{"formula": "rhombohedral Cd4SSeTe2", "sg": "R3m", "case": "neutral Se vacancy, 32-atom supercell", "xc": "PBE0@PBE", "calculated largest Eg near the Fermi energy [eV]": 1.632, "calculated highest occupied to lowest unoccupied eigenvalue gap [eV]": 1.632}
{"formula": "delafossite LaCuO2", "case": "neutral O vacancy, 28-atom supercell, -1.5% in-plane biaxial strain, (0001)-oriented in the ordered crystal's frame", "xc": "hybrid DFT (HSE06)", "calculated largest Eg near the Fermi energy [eV]": 2.201, "calculated highest occupied to lowest unoccupied eigenvalue gap [eV]": 2.201}
{"formula": "CaTe2", "sg": "Pa-3", "case": "As substituting for Te, 1 in 16", "xc": "hybrid DFT (HSE06)", "calculated largest Eg near the Fermi energy [eV]": 1.210, "calculated highest occupied to lowest unoccupied eigenvalue gap [eV]": 0.835, "total spin moment per cell [Bohr magnetons]": 1, "largest local spin magnetic moment μ_spin [Bohr magnetons]": 0.306}
{"formula": "gallium(III) arsenide", "xc": "hybrid DFT (HSE06)", "calculated largest Eg near the Fermi energy [eV]": 1.155, "calculated highest occupied to lowest unoccupied eigenvalue gap [eV]": 1.155, "measured": "band gap = 1.43 eV (sphalerite, at Γ)"}
{"formula": "rhombohedral manganese monosulfide", "sg": "R-3m", "case": "As on the S site, 1 out of 14", "xc": "DFT (PBEsol)", "calculated largest Eg near the Fermi energy [eV]": 0.583, "calculated highest occupied to lowest unoccupied eigenvalue gap [eV]": 0.000}
{"formula": "monoclinic Ge3Si3N8", "sg": "Pm", "case": "C on the N site (site 1 of 8), 1 out of 16", "xc": "PBE0@PBE", "remark": "doubtful", "calculated largest Eg near the Fermi energy [eV]": 2.561}
{"formula": "tetragonal InGa2N3", "sg": "I-4m2", "xc": "HSE06@PBE", "calculated largest Eg near the Fermi energy [eV]": 1.787, "calculated highest occupied to lowest unoccupied eigenvalue gap [eV]": 1.787}
{"formula": "trigonal Cd4S3Se", "sg": "P3m1", "xc": "PBE+D2", "calculated largest Eg near the Fermi energy [eV]": 0.823, "calculated highest occupied to lowest unoccupied eigenvalue gap [eV]": 0.823}
{"formula": "monoclinic Ga8Se7S", "sg": "Cm", "xc": "HSE06@PBE", "calculated largest Eg near the Fermi energy [eV]": 1.617, "calculated highest occupied to lowest unoccupied eigenvalue gap [eV]": 1.617}
{"formula": "wurtzite-derived beta-copper gallium oxide", "case": "neutral O vacancy (site 1 of 2), 32-atom supercell", "xc": "hybrid DFT (HSE06)", "calculated largest Eg near the Fermi energy [eV]": 1.869, "calculated highest occupied to lowest unoccupied eigenvalue gap [eV]": 1.869, "measured": "undoped CuGaO2 (Pna21): band gap = 1.47 eV (powder, diffuse reflectance absorption edge)"}
{"formula": "rhombohedral aluminium oxide", "sg": "R-3", "xc": "hybrid DFT (HSE06)", "calculated largest Eg near the Fermi energy [eV]": 7.489, "calculated highest occupied to lowest unoccupied eigenvalue gap [eV]": 7.489, "measured": "Al2O3 (α, R-3c): band gap = 8.8 eV (300 K)"}
{"formula": "Sn2SeS3", "sg": "P-3m1", "xc": "PBE+D3(BJ)", "calculated largest Eg near the Fermi energy [eV]": 1.035, "calculated highest occupied to lowest unoccupied eigenvalue gap [eV]": 1.035}
{"formula": "monoclinic HfSSe", "sg": "Cm", "case": "neutral Hf vacancy (next to 3 S and 3 Se), 27-atom supercell", "xc": "PBE+D3(BJ)", "calculated largest Eg near the Fermi energy [eV]": 0.871, "calculated highest occupied to lowest unoccupied eigenvalue gap [eV]": 0.871}
{"formula": "trigonal WSSe", "sg": "P-3m1", "xc": "HSE03", "calculated largest Eg near the Fermi energy [eV]": 1.112, "calculated highest occupied to lowest unoccupied eigenvalue gap [eV]": 1.112, "measured": "WSSe (P3m1): optical gap = 1.89 eV (film, 1 layer, 4 K, reflectance contrast and photoluminescence)"}
{"formula": "rhombohedral BiSbBr6", "sg": "R3", "case": "Si on the Bi site, 1 out of 4", "xc": "HSE06@PBE", "calculated largest Eg near the Fermi energy [eV]": 1.225, "calculated highest occupied to lowest unoccupied eigenvalue gap [eV]": 0.980, "largest local spin magnetic moment μ_spin [Bohr magnetons]": 0.252}
{"formula": "orthorhombic lead hafnate", "sg": "Pbam", "xc": "hybrid DFT (HSE06)", "calculated largest Eg near the Fermi energy [eV]": 3.778, "calculated highest occupied to lowest unoccupied eigenvalue gap [eV]": 3.778, "measured": "band gap = 3.4 eV (perovskite, optical measurement)"}
{"formula": "tungsten disulphide", "case": "Cl on the S site in a sheet, 1 out of 24", "xc": "RPBE", "calculated largest Eg near the Fermi energy [eV]": 1.657, "calculated highest occupied to lowest unoccupied eigenvalue gap [eV]": 0.000}
{"formula": "trigonal Ga2AlAs3", "sg": "P3m1", "case": "neutral Al-on-Ga antisite (site 2 of 2), 24-atom supercell", "xc": "PBE0", "calculated largest Eg near the Fermi energy [eV]": 2.163, "calculated highest occupied to lowest unoccupied eigenvalue gap [eV]": 2.163}
{"formula": "trigonal In2Ga2SSe3", "sg": "P3m1", "case": "Br on the S site, 1 out of 4", "xc": "vdW-DF-cx", "remark": "doubtful: the moment doesn't fit the electron count, so bands are partly filled on this k-mesh", "calculated largest Eg near the Fermi energy [eV]": 0.304, "calculated highest occupied to lowest unoccupied eigenvalue gap [eV]": 0.000}
{"formula": "2H-molybdenum(IV) sulfide", "sg": "P6_3/mmc", "case": "+1.5% biaxial strain in the (0001) plane", "xc": "vdW-DF-cx", "calculated largest Eg near the Fermi energy [eV]": 0.712, "calculated highest occupied to lowest unoccupied eigenvalue gap [eV]": 0.712}
{"formula": "alpha-beryllium sulphate", "case": "neutral Be vacancy, 30-atom supercell", "xc": "DFT (PBE)", "calculated largest Eg near the Fermi energy [eV]": 6.186, "calculated highest occupied to lowest unoccupied eigenvalue gap [eV]": 0.265}
{"formula": "tetragonal aluminium phosphide", "sg": "I-4m2", "case": "-0.8% biaxial strain in the (001) plane", "xc": "DFT (PBE)", "calculated largest Eg near the Fermi energy [eV]": 1.566, "calculated highest occupied to lowest unoccupied eigenvalue gap [eV]": 1.566, "measured": "unstrained AlP (zincblende, F-43m): band gap = 2.52 eV (300 K, indirect)"}
{"formula": "monoclinic ZrTi3O8", "sg": "P2", "case": "N on the O site (site 3 of 4), 1 out of 16", "xc": "LDA+U", "calculated largest Eg near the Fermi energy [eV]": 2.127, "calculated highest occupied to lowest unoccupied eigenvalue gap [eV]": 0.534}
{"formula": "trigonal InGa3TeSe3", "sg": "P3m1", "case": "neutral Se vacancy (site 1 of 3), 32-atom supercell, -2.4% in-plane biaxial strain, (0001)-oriented in the ordered crystal's frame", "xc": "HSE06@PBE", "calculated largest Eg near the Fermi energy [eV]": 0.590, "calculated highest occupied to lowest unoccupied eigenvalue gap [eV]": 0.590}
{"formula": "6H-SiC", "sg": "P63mc", "case": "neutral O interstitial, 48-atom cell", "xc": "RPBE", "calculated largest Eg near the Fermi energy [eV]": 1.558, "calculated highest occupied to lowest unoccupied eigenvalue gap [eV]": 1.558, "measured": "undoped SiC (6H, P63mc): band gap = 3.02 eV"}
{"formula": "gamma-Ba4Ta2O9", "sg": "P6_3/m", "xc": "DFT (PBE)", "calculated largest Eg near the Fermi energy [eV]": 4.209, "calculated highest occupied to lowest unoccupied eigenvalue gap [eV]": 4.209}
{"formula": "trigonal MgZn5S4Te2", "sg": "P3m1", "xc": "HSE06@PBE", "calculated largest Eg near the Fermi energy [eV]": 1.004, "calculated highest occupied to lowest unoccupied eigenvalue gap [eV]": 1.004}
{"formula": "trigonal silicon dioxide", "sg": "P3_121", "case": "neutral O vacancy, 27-atom supercell", "xc": "DFT-LDA", "calculated largest Eg near the Fermi energy [eV]": 5.412, "calculated highest occupied to lowest unoccupied eigenvalue gap [eV]": 5.412, "measured": "undoped SiO2 (quartz, P3121): band gap = 9.0 eV (approximate)"}
{"formula": "ScAl2Ga3As6", "sg": "P31m", "case": "Ti substituting for Al, 1 in 6", "xc": "hybrid DFT (HSE06)", "calculated largest Eg near the Fermi energy [eV]": 1.351, "calculated highest occupied to lowest unoccupied eigenvalue gap [eV]": 0.239, "largest local spin magnetic moment μ_spin [Bohr magnetons]": 0.045}
{"formula": "orthorhombic Sn2GeSiO8", "sg": "Cmmm", "xc": "HSE06@PBE", "calculated largest Eg near the Fermi energy [eV]": 3.285, "calculated highest occupied to lowest unoccupied eigenvalue gap [eV]": 3.285}
{"formula": "cubic Ba2ZrTiO6", "sg": "Fm-3m", "case": "Hf on the Ti site, 1 out of 4", "xc": "AM05", "calculated largest Eg near the Fermi energy [eV]": 2.362, "calculated highest occupied to lowest unoccupied eigenvalue gap [eV]": 2.362, "measured": "undoped Ba2ZrTiO6 (alloy, Pm-3m): band gap = 3.3 eV (diffuse reflectance)"}
{"formula": "rocksalt magnesium selenide", "sg": "Fm-3m", "case": "P on the Se site, 1 out of 27", "xc": "PBE+D3", "calculated largest Eg near the Fermi energy [eV]": 1.649, "calculated highest occupied to lowest unoccupied eigenvalue gap [eV]": 0.000, "measured": "undoped MgSe (zinc blende, F-43m): band gap = 4.05 eV (300 K)"}